Simulation summary

Formula; Space group; Case; Functional; Remark; Result; observed
Ru2PtNi; P4mm, tetragonal; -; WC; doubtful: it includes the strain energy of another functional's geometry; ΔE_f 0.0 eV/atom; -
W2SSe2Te; P3m1, trigonal; Br substitutional on Se (Br_Se) (site 3 of 4), 25% Br; rev-vdW-DF2; -; "unit cell dimension a 3.319 Å; lattice parameter c 26.77 Å; avg. dopant–NN distance (3 neighbors) 2.729 Å; volumetric strain based on volume per atom 1.186 %"; -
SnGe2SeTe2; P3m1; (11-20) surface, 6.3 Å film; PBEsol; doubtful: it includes the strain energy of another functional's geometry; surface energy σ 0.4 J/m^2; -
L10 NiPd(110) surface; P4/mmm, tetragonal; 9.4 Å film; PBEsol; -; surface energy σ 2.1 J/m^2; -
In3PAsSb; Imm2, orthorhombic; -; r2SCAN; -; theoretical E_g 0.4 eV; -
β-Si3N4; P63/m, hexagonal; neutral Si-site vacancy (V_Si), 42-atom cell; optB88-vdW; doubtful: the moment doesn't fit the electron count, so bands are partly filled on this k-mesh; "total spin magnetic moment of the cell 3.79 μB; maximum local spin moment 0.852 μB"; -
Sc2AlBiO6; R3; -; SCAN; -; electron band mass 0.76 m0; -
Cd8SeS3Te4; P3m1, trigonal; -; PBEsol; -; volume 30 Å³/atom; -
TiNiGe(001) surface; Pnma, orthorhombic; 7.1 Å film; vdW-DF-C09; -; E_vac − E_F 3.8 eV; -
GaAlAsSb(11-20) surface; P3m1, trigonal; 4.2 Å film; LDA; -; EA 4.1 eV; -
SrNiO2; Cmcm; -; LDA; -; "DOS near E_F (about ±0.2 eV) 0.484 states/eV per atom; spin polarisation of the electronic states near the Fermi level -31.81 %; maximum local spin moment 0.317 μB"; -
HfNbCN; R3m, rhombohedral; neutral O interstitial defect (O_i), 28-atom cell, from the pure elements; PBEsol; -; E_form 0.4 eV; -
Pb2ZrTiO6; Pmm2, orthorhombic; -; PBE; -; ε_s 145; PbZr0.5Ti0.5O3 (alloy): static permittivity 1800
1T-PtSe2; -; isolated sheet, 2 layers; LDA (VWN); doubtful: it includes the strain energy of another functional's geometry; cleaving energy 0.4 J/m^2; -
TaNiAl2; I-4m2, tetragonal; -; revPBE; -; "DOS near E_F (about ±0.2 eV) 0.751 states/eV per atom; average Fermi velocity 3.214 10⁵ m/s"; -
NaLiGa8(010) surface; C2/m, monoclinic; 8.4 Å film; AM05; doubtful; DOS near E_F (about ±0.2 eV) 0.276 states/eV per atom; -
FeCoNi; P3m1, trigonal; -; LDA; -; total magnetic moment per atom 1.4 μ_B/atom; Fe0.333Co0.333Ni0.333 (alloy, Fm-3m): saturation moment per atom 1.702 μB (5 K, SQUID magnetometry)
CoCu2; I4/mmm, tetragonal; -; PBEsol; -; "unit cell dimension a 2.452 Å; lattice parameter c 11.02 Å; density 9.329 g/cm³; average nearest-neighbor distance 2.452 Å; minimum distance between any two atoms 2.452 Å"; -
Al2SbP; Cm, monoclinic; -; r2SCAN; -; volume 25 Å³/atom; -
rock-salt LiH; -; -; GW (G₀W₀@PBE); -; theoretical E_g 4.5 eV; -
BiSbSTe2; Cm; -; PBEsol; -; ΔE_f -0.2 eV/atom; -
wurtzite GaN(10-10) surface; P63mc, hexagonal; 11.0 Å film; PBE; -; theoretical lowest direct bandgap 1.718 eV; bulk GaN (wurtzite, P63mc): band gap 3.4 eV (optical)
SnGe2Te3; Cm; (010) surface, 4.2 Å film; HSE03; -; theoretical E_g 0.8 eV; -
Cr2CoAl; F-43m; (110) surface, 6.1 Å film; MACE-MPA-0 (machine-learned potential); -; surface energy σ 2.1 J/m^2; -
LaBi3; -; slab cut parallel to the (111) plane, about 9 Å thick, with Pb for the outermost Bi; r2SCAN+rVV10; -; E_vac − E_F 3.6 eV; -
Mo3CrN4(11-20) surface; P-6m2, hexagonal; 7.0 Å film; PBE; doubtful; surface energy σ 2.2 J/m^2; -
NaCl-type SnSe(001) surface; -; 11.9 Å film; MS2; -; surface energy σ 0.2 J/m^2; -
TiO2; I4/mmm, tetragonal; -; PBE; doubtful: it includes the strain energy of another functional's geometry; ΔE_f -3.0 eV/atom; TiO2 (rutile, P42/mnm): formation enthalpy -944.75 kJ/mol (298 K, internally consistent dataset, optimised value)
FeGa(110) surface; Pm-3m, cubic; 10.2 Å film; PBEsol; -; total magnetic moment per atom 0.7 μ_B/atom; -
W2SSe3; P2/m, monoclinic; isolated sheet, 2 layers; PBE+D3(BJ); -; theoretical E_g 1.3 eV; -
Sr2H3I(11-20) surface; P-3m1, trigonal; 4.2 Å film; r2SCAN; doubtful: it includes the strain energy of another functional's geometry; surface energy σ 0.4 J/m^2; -
Ag3As; P63/mmc; (0001) surface, 9.6 Å film; r2SCAN; -; DOS near E_F (about ±0.2 eV) 0.399 states/eV per atom; -